First-principles data

According to DFT-PBEsol, W2IrPt (Cmmm, orthorhombic) has an aggregate compressional wave velocity V_P of 5.354 km s⁻¹, a transverse wave speed c_T in a polycrystalline solid of 3.030 km s⁻¹ and a Debye characteristic temperature from elastic data of 407.9 K.

According to DFT-PBEsol, RbK3Tl2I6 (C2, monoclinic) has a bulk elastic modulus of 14 GPa.

According to DFT-HSE06, GeCu2O4 (C2/c, monoclinic) has a calculated lowest direct band-gap energy E_dir of 3.772 eV and a maximum spin magnetic moment on a single atom of 0.762 Bohr magnetons. When GeCu2O4 (I41/amd) is measured, the ordered moment is 0.89 μB (for Cu, 2 K, neutron powder diffraction).

According to DFT-PBEsol, Y6AlGaCN (F-43m) has a bulk elastic modulus of 90 GPa.

According to PET-OMat-S+D3(BJ) (machine-learned potential), NbAs2 (C2/m) (+1.5% biaxial strain in the (001) plane, other dimensions held) has a lowest Γ-point phonon frequency excluding acoustic modes (imaginary reported as negative) of 121.4 cm^-1.

At the optB88-vdW level, Ti2Ru (I4/mmm, tetragonal) shows a DOS near E_F (about ±0.2 eV) of 0.982 states/eV per atom and a Fermi-surface average of v_F of 3.150 10⁵ m/s.

According to AM05, B4N2AsP (Pm, monoclinic) (at 4.5 GPa) has a DOS near E_F (about ±0.2 eV) of 0.045 states/eV per atom.

According to DFT-PBEsol, MgAl2Se4 (P-42m) (remark: without LO-TO splitting) has an ω_max(Γ) of 411 cm^-1.

At the DFT (LDA) level, boron nitride (Fmm2, orthorhombic) (+6.75% shear strain between [001] and [100]) shows a calculated electronic band gap of 3.2 eV. As measured, unstrained BN (hexagonal, P63/mmc) has a band gap of 6.4 eV (approximate).

At the PET-MAD-S 1.6 (machine-learned potential) level, RbLaIn2I6 (R3, rhombohedral) shows a bulk elastic modulus of 10 GPa.

According to DFT-r2SCAN, Y2CuAl (P4/mmm, tetragonal) has a ρ of 5.015 g/cm^3, a mean nearest-neighbour (NN) spacing of 3.039 angstrom, an a-axis lattice constant of 3.472 angstrom, a length of lattice vector c of 7.371 angstrom and a mean Cu-site bond distance (CN = 8) of 3.008 angstrom.

At the PET-OMat-S (machine-learned potential) level, SrAgZn2Si2 (P-3m1, trigonal) shows a heat of formation of -0.1 eV per atom.